{"compound": "rutile CrO2", "method": "r2SCAN+rVV10", "maximum local magnetic moment [μB]": 1.82, "magnetisation μ0M [T]": 0.83, "absolute spin polarisation at the Fermi level [%]": 100, "FM stabilisation energy against the most favourable competing order [meV per magnetic atom]": 64, "experiment": "saturation magnetisation = 0.647 T (rutile, 293 K)"}
{"compound": "Li2CrI6", "space_group": "No. 12", "method": "r2SCAN+rVV10", "remark": "the magnetic order is undecided", "maximum local magnetic moment [μB]": 3.03, "magnetisation μ0M [T]": 0.00, "FM stabilisation energy against the most favourable competing order [meV per magnetic atom]": 0.0}
{"compound": "BaSmCuFeO5", "space_group": "No. 99", "method": "r2SCAN meta-GGA", "remark": "4f moments left out", "maximum local magnetic moment [μB]": 3.55, "magnetisation μ0M [T]": 0.00, "FM stabilisation energy against the most favourable competing order [meV per magnetic atom]": -144}
{"compound": "PdAs2O6", "space_group": "No. 162", "method": "r2SCAN meta-GGA", "maximum local magnetic moment [μB]": 1.36, "magnetisation μ0M [T]": 0.00, "FM stabilisation energy against the most favourable competing order [meV per magnetic atom]": -49, "experiment": "ordered moment = 1.92 μB (for Pd, 5 K, neutron powder diffraction)"}
{"compound": "Tl3FeI2F4", "space_group": "No. 123", "method": "r2SCAN meta-GGA", "maximum local magnetic moment [μB]": 3.93, "magnetisation μ0M [T]": 0.00, "FM stabilisation energy against the most favourable competing order [meV per magnetic atom]": -131}
{"compound": "LiTh2Ru3", "space_group": "No. 166", "method": "r2SCAN meta-GGA", "maximum local magnetic moment [μB]": 0.70, "magnetisation μ0M [T]": 0.00, "absolute spin polarisation at the Fermi level [%]": 0.0, "FM stabilisation energy against the most favourable competing order [meV per magnetic atom]": -5}
{"compound": "Ca3B2N3", "space_group": "No. 65", "method": "r2SCAN meta-GGA", "maximum local magnetic moment [μB]": 0.27, "magnetisation μ0M [T]": 0.00, "absolute spin polarisation at the Fermi level [%]": 0.0, "FM stabilisation energy against the most favourable competing order [meV per magnetic atom]": -10}
{"compound": "LiCaFeAs2", "space_group": "No. 14", "method": "DFT (PBEsol)", "maximum local magnetic moment [μB]": 2.48, "magnetisation μ0M [T]": 0.00, "absolute spin polarisation at the Fermi level [%]": 0.0, "FM stabilisation energy against the most favourable competing order [meV per magnetic atom]": -277}